Calculated properties

BaPt2Cu2 intermetallic [#139] was studied in DFT-LDA, where its mean density of states in a window of roughly ±0.2 eV centred on EF equals 0.422 states/eV per atom.

Within vdW-DF-cx, Au3Ag [Pmm2] (at 4.5 GPa) is found to have a mean density of states in a window of roughly ±0.2 eV centred on EF of 0.331 states/eV per atom and a ⟨vF⟩ of 10.06 10⁵ m/s.

Within DFT (PBEsol), ZnCdSSe [Cm] (remark: doubtful) is found to have a relative permittivity εr (electronic contribution, averaged over directions) of 6.819 and a static refractive index n(0) averaged over directions of 2.611.

Within DFT (r2SCAN), ordered HfAs0.5P0.5 [#160] is found to have a mean density of states in a window of roughly ±0.2 eV centred on EF of 0.130 states/eV per atom.

Within DFT (r2SCAN), silver iron sulfide (AgFeS2) [#82] is found to have a lowest q = 0 optical phonon frequency ν_opt (minus sign if imaginary) of 40.42 cm-1.

Within PET-OMat-S (machine-learned potential), hcp elemental silver (+2% equibiaxial strain in (11-20)) (remark: without LO-TO splitting) is found to have a top zone-centre optical mode of 143 cm-1.

Measurements on BaZnOS (Cmcm) find a volume of 19.47 Å³/atom (240 K, diffraction). barium zinc oxysulfide (BaZnOS) [#156] was studied in DFT (PBEsol), where its average volume per atom equals 20.8 Å3/atom.

RbLiBr2 [P4/nmm] was studied in WC (remark: doubtful), where its directional harmonic mean hole mass ⟨1/mh*⟩⁻¹ equals 0.797 m_e.

Within SCAN+rVV10, TaRh intermetallic [#11] is found to have a mean density of states in a window of roughly ±0.2 eV centred on EF of 0.607 states/eV per atom and a ⟨vF⟩ of 4.876 10⁵ m/s.

Within DFT (r2SCAN), Nb2GaC MAX phase [P63/mmc] (+2.4% biaxial strain in the (11-20) plane) is found to have a lowest q = 0 optical phonon frequency ν_opt (minus sign if imaginary) of 75.54 cm-1.

Within vdW-DF-C09, the strontium calcium iridium germanide SrCaIr4Ge4 [#65] is found to have an average volume per atom of 18.4 Å3/atom.

Within DFT (r2SCAN), the lead tin titanium oxide Pb3SnTi2O9 [#99] is found to have a formation energy per atom of -2.21 eV/atom.

Within hybrid DFT (HSE06), Y4MnFeZn2C2 [#139] (remark: doubtful: the cell and its end members may not have kept one structure) is found to have an enthalpy of mixing ΔH_mix from the P4/mmm end members Y2FeZnC and Y2MnZnC of -91.77 meV atom⁻¹.

Within DFT (r2SCAN), the strontium magnesium antimonide SrMgSb [#139] (at the lattice parameters of CaMgSb) is found to have a lowest q = 0 optical phonon frequency ν_opt (minus sign if imaginary) of 70.95 cm-1.

HfW2N [Cmmm] was studied in PET-OMat-S (machine-learned potential) (remark: without LO-TO splitting), where its top zone-centre optical mode equals 566 cm-1.

Within DFT (r2SCAN), the cesium gold bromide Cs2AuBr [#166] is found to have an average volume per atom of 48.7 Å3/atom.

bismuth antimonate (BiSbO4) [#1] was studied in AM05, where its average electron effective mass equals 0.97 m_e.

Within DFT (PBEsol), eta-AuSn4 [#68] (+1.6% equibiaxial strain in (010)) (remark: without LO-TO splitting) is found to have a top zone-centre optical mode of 138 cm-1.

Within DFT (PBEsol), the hafnium indium nitride Hf2InN [#194] (+1% equibiaxial strain in (11-20)) is found to have an average volume per atom of 16.6 Å3/atom.

Within DFT (r2SCAN), SrPt2ZnAl intermetallic [#119] is found to have a calculated bandgap of 0.00 eV.

CsRbK4Te2H2 [I4/mmm] was studied in DFT (PBEsol), where its relative permittivity εr (electronic contribution, averaged over directions) equals 4.077, its static refractive index n(0) averaged over directions equals 2.019 and its double refraction (ne − no) equals 0.003.

the barium tin sulfide BaSn2S3 [#164] was studied in DFT (PBEsol), where its directional harmonic mean hole mass ⟨1/mh*⟩⁻¹ equals 0.344 m_e.

Ta4AuSiC2 [#187] was studied in DFT (r2SCAN), where its average volume per atom equals 14.3 Å3/atom.

Mg4ZnCd3Ga4 intermetallic [#215] was studied in HSEsol, where its mean density of states in a window of roughly ±0.4 eV centred on EF equals 0.308 states/eV per atom.